Formula, Space group, System, Theory, Remark, Calculated band-gap energy [eV], lab value
NaInS2, R-3m, -, PBEsol, -, 1.80, band gap 2.3 eV
BiSbSTe2, #6, (001) in-plane biaxial strain of +1.5%, B3LYP, -, 0.90, -
Ag2PdSnO4, #119, -, AM05, -, 0.00, -
CdZn5O6, #146, in the unit cell of MgZn5O6, HSE06@PBE, -, 2.26, -
Ga2TeSe, #156, -, LDA, doubtful: the gap is so narrow that the bands may be crossed or inverted, 0.12, "GaTe0.5Se0.5 (alloy, monoclinic, C2/m): band gap 1.8 eV (nanostructure, photoluminescence)"
In3Al3N5P, #156, (0001) in-plane biaxial strain of +0.75%, r2SCAN, -, 0.00, -
Zr3WGe3Si5, #3, applied [010]–[100] shear of +4.5%, PBE, -, 0.00, -
LaRhSn3, #107, -, PBEsol, -, 0.00, -
GeSi5, #44, uniaxial strain ∥ [001]: +2%, PBEsol, -, 0.33, -
Co3NiSi8, #65, P = 4 GPa, SCAN, -, 0.00, -
In2SeS, #8, -, PBE+D3(BJ), -, 0.55, -
sodium iodide (NaI), #225, (001) in-plane biaxial strain of +2.4%, HSE06@PBE, -, 4.52, unstrained NaI (Fm-3m): optical gap 5.6 eV (lowest absorption peak)
HfZr2S3Se3, #156, -, HSE06, -, 1.32, -
cubic cesium lead bromide, #221, uniaxial strain ∥ [110]: +1%, PBEsol, -, 1.42, -
Sr2TiCrO6, #123, -, RPBE, -, 0.00, -
K6CTe, #187, -, PBE, -, 0.00, -
Ti2SiGe, #47, "(001)-plane biaxial strain: -1.5%, cell clamped out of plane", LDA, -, 0.00, -
ScGe2SbTe5, #156, (0001) in-plane biaxial strain of -1.5%, HSE03, -, 0.58, -
Cd3ZnS4, #215, P = 6 GPa, GW (G0W0@PBE), -, 2.38, -
Mg6Sb3As, #166, -, r²SCAN+rVV10, -, 0.51, -
Cs2PbSnBr6, #83, P = 4 GPa, LDA, -, 0.24, -
scandium(III) selenide (Sc2Se3), #166, -, LDA, -, 0.90, Sc2Se3 (Fddd): band gap 2.13 eV
Cu2Ge2Se3Te, Pm, on the lattice of Sn2Ge2Se3Te, rev-vdW-DF2, -, 0.00, -
LiSbF2Br2, #99, -, PBE+D3(BJ), -, 1.11, -